First-principles data

Task: estimate the PET-OMat-S (machine-learned potential) result for ZrVSb [I4/mmm, no. 139].
Answer: lowest optical phonon at the zone centre (negative if imaginary) 83.28 cm⁻¹

Q: What does DFT-r2SCAN give for Sc6WO12 [R-3, no. 148]?
A: The lattice constant a is 9.241 Å, the lattice constant c is 8.728 Å, the density is 4.982 g/cm³ and the mean distance to the nearest neighbour is 1.993 Å.
Measurements on Sc6WO12 (R-3) find a = 9.321, c = 8.82 Å (diffraction).

Q: What does DFT-HSE06 give for CdB2PbO6 [R-3, no. 148] (+1.2% (10-10) biaxial strain)?
A: The computed band gap is 2.69 eV.

Q: What does r2SCAN+SOC give for W4RhAl5 [P4/m, no. 83] (in the Ru4RhAl5 lattice)?
A: The density of states within about 0.2 eV of the Fermi level is 0.541 states/eV per atom.

Q: What does DFT-HSE06 give for Ti3RePt2 [P4/mmm, no. 123]?
A: The density of states within about 0.2 eV of the Fermi level is 0.616 states/eV per atom, the shear modulus (Hill average) is 75.65 GPa, the Young's modulus (Hill average) is 204.1 GPa, the elastic constant C11 is 306.0 GPa, the elastic constant C12 is 225.3 GPa and the elastic constant C13 is 147.2 GPa.

Task: estimate the MACE-MPA-0 (machine-learned potential) result for MnPd2PtO6 [Cmmm, no. 65] (-0.75% (001) biaxial strain).
Answer: lowest optical phonon at the zone centre (negative if imaginary) 111.1 cm⁻¹

Q: What does DFT (LDA) give for Cs2TiTeO6 [Fm-3m, no. 225] (remark: doubtful: it includes the strain energy of another functional's geometry)?
A: The formation energy is -1.93 eV per atom.

Task: estimate the DFT-PBEsol result for CaSb2O6 [C2/m, no. 12] (in the CaV2O6 lattice).
Answer: lowest optical phonon at the zone centre (negative if imaginary) 94.76 cm⁻¹, mean electronic relative permittivity 3.980 and long-wavelength refractive index (mean over directions) 1.995

Q: What does DFT-PBEsol give for Sc2AgGa3 [Pmm2, no. 25] (P = 4 GPa)?
A: The density of states within about 0.2 eV of the Fermi level is 0.554 states/eV per atom.

Task: estimate the DFT-HSE06 result for BAl2N3 [Cc, no. 9] (+2% (100) biaxial strain).
Answer: computed smallest direct gap 4.512 eV

Task: estimate the DFT-HSE06 result for Ba2La2AgAuSe2Te4 [Amm2] (on the lattice of Ba2Y2AgAuSe2Te4).
Answer: computed smallest direct gap 1.676 eV

Q: What does DFT-PBEsol give for Ca3GeO [Imma]?
A: The volume is 20.4 Å³ per atom.
In experiments on Ca3GeO (Pm-3m), the volume is 21.14 Å³/atom (diffraction).

Task: estimate the PET-MAD-S 1.6 (machine-learned potential) result for Rb2NaCaF6 [Fm-3m, no. 225].
Answer: volume 17.3 Å³ per atom

Q: What does GFN1-xTB (tight binding) give for Ga2AlAs3 [I-4m2, no. 119] (-1% (001) biaxial strain)?
A: The volume is 23.0 Å³ per atom.

Q: What does DFT-HSE06 give for NiCu3Ag2 [P-3m1, no. 164] (+2% uniaxial deformation along [0001], cell otherwise fixed) (remark: without LO-TO splitting)?
A: The highest zone-center phonon frequency is 238 cm⁻¹.

Task: estimate the DFT-PBEsol result for FeMn2CoAl2 [I4/mmm, no. 139].
Answer: volume 11.6 Å³ per atom

Q: What does DFT-r2SCAN give for BaAgAuSe2 [Cmme, no. 67]?
A: The mean electron effective mass is 0.33 electron masses.

Q: What does r2SCAN+D3(BJ) give for ScBiO2I2 [P4mm, no. 99]?
A: The computed band gap is 2.43 eV.

Task: estimate the DFT-HSE06 result for Ca4TeSeF4 [Cmmm, no. 65] (+1% (001) biaxial strain).
Answer: longest distance from F to its first shell of neighbours 2.346 Å and strain normal to the (001) plane -0.790 %

Q: What does HISS give for Cs2PtCl2Br2 [Pmm2, no. 25]?
A: The bulk modulus is 10 GPa.

Task: estimate the DFT-PBEsol result for ZrPtZn [P-62m, no. 189].
Answer: density of states within about 0.2 eV of the Fermi level 0.616 states/eV per atom, shear modulus (Hill average) 55.24 GPa, Young's modulus (Hill average) 149.0 GPa, elastic constant C11 249.9 GPa, elastic constant C12 131.0 GPa and elastic constant C13 140.0 GPa

Task: estimate the vdW-DF-cx result for CsAlS2 [Ama2, no. 40] (remark: doubtful: it includes the strain energy of another functional's geometry).
Answer: formation energy -1.43 eV per atom

Q: What does DFT-PBEsol give for Pb4S2SeTe [I-4m2]?
A: The volume is 28.4 Å³ per atom.

Q: What does DFT-PBEsol give for K2NaLuF6 [I4/m, no. 87]?
A: The mean electron effective mass is 0.54 electron masses.

Q: What does BLYP+D3(BJ) give for ZnSiN2 [R3m, no. 160] (-0.5% (10-10) biaxial strain)?
A: The energy relative to the unstrained cell is 0.588 meV/atom and the mean in-plane stress, positive in tension is -1.806 GPa.

Q: What does SOGGA give for Nb2HfC3 [Immm, no. 71]?
A: The density of states within about 0.2 eV of the Fermi level is 0.302 states/eV per atom.

Q: What does DFT-r2SCAN give for Ru2Al3 [I4/mmm, no. 139] (-1.5% (110) biaxial strain)?
A: The strain normal to the (110) plane is 0.885 %.

Task: estimate the DFT-PBEsol result for NaYBi2O6 [R3, no. 146].
Answer: elastic constant C13 68.07 GPa, elastic constant C33 119.3 GPa, elastic constant C44 45.14 GPa, Poisson's ratio (Hill average) 0.312, longitudinal speed of sound in a polycrystal 4.768 km/s and transverse speed of sound in a polycrystal 2.494 km/s

Q: What does DFT-r2SCAN give for MgHfO3 [R-3, no. 148]?
A: The lowest optical phonon at the zone centre (negative if imaginary) is 131.1 cm⁻¹, the mean electronic relative permittivity is 3.709, the long-wavelength refractive index (mean over directions) is 1.926 and the birefringence (extraordinary less ordinary index) is -0.136.

Q: What does DFT-r2SCAN give for La2RuAgC [P4/mmm, no. 123]?
A: The lattice constant a is 5.355 Å, the lattice constant c is 3.902 Å, the density is 7.401 g/cm³ and the mean distance to the nearest neighbour is 2.514 Å.

Q: What does optB86b-vdW give for CaY2SnO6 [R3, no. 146] ((10-10) in-plane biaxial strain of +4.5%, no out-of-plane cell relaxation)?
A: The computed smallest direct gap is 3.314 eV.

Task: estimate the DFT-HSE06 result for Zn2SbTe [P-6m2, no. 187] (remark: doubtful).
Answer: mean Fermi velocity 9.347 10⁵ m/s